DFT results

Crystal, Space group, System, Functional, Remark, Result, experiment
Ba4Sr3Ca2, C2/m, "(010) surface, 6.7 Å film", hybrid DFT (HSE06), doubtful: it includes the strain energy of another functional's geometry, surface formation energy 0.33 J/m^2, -
AgAl3Ba2Zn4, No. 115, -, DFT (r2SCAN), -, lattice parameter along the a axis 4.647 Å; length of lattice vector c 10.53 Å, -
yttrium niobate, No. 13, "neutral O self-interstitial (O_{i}), 24-atom supercell, elemental reference states", MACE-MPA-0 (machine-learned potential), -, defect formation enthalpy ΔH_f 1.42 eV, -
As2Cu4La2P, No. 20, -, r2SCAN+SOC, -, density of states N(E) averaged over approximately E_F ± 0.4 eV 0.431 states/eV per atom, -
LaY2ScO6, Cm, "(010) surface, 3.7 Å film", vdW-DF-C09, -, E_vac − E_CBM 1.25 eV, -
Ba2Cd2Sb3, No. 12, "Ag incorporated on the Cd sublattice (Ag_{Cd}) (site 1 of 2), dopant: Ag, 25%", DFT (r2SCAN), -, lattice parameter along the a axis 18.33 Å; cell parameter along the b axis 4.791 Å; length of lattice vector c 13.56 Å; avg. dopant–NN distance (4 neighbors) 2.935 Å; per-atom volume change ΔV/V_0 -0.853 %, -
tetragonal SrTiO3, I4/mcm, "neutral O interstitial, 40-atom cell", DD-r2SCANH, -, calculated largest eigenvalue gap in the neighborhood of the Fermi level 3.868 eV; calculated E_LUMO − E_HOMO 3.868 eV, "undoped SrTiO3 (perovskite, I4/mcm): band gap 3.26 eV (single crystal, 3 K, optical absorption)"
Ca4Pt3 (0001) surface, No. 166, 7.9 Å slab, r2SCAN+SOC, -, surface formation energy 0.57 J/m^2, -